δ-WC was studied in PET-MAD-S 1.6 (machine-learned potential), where its volume equals 11 Å³ per atom. In the lab, WC (P-6m2) shows a volume of 10.38 Å³/atom (diffraction).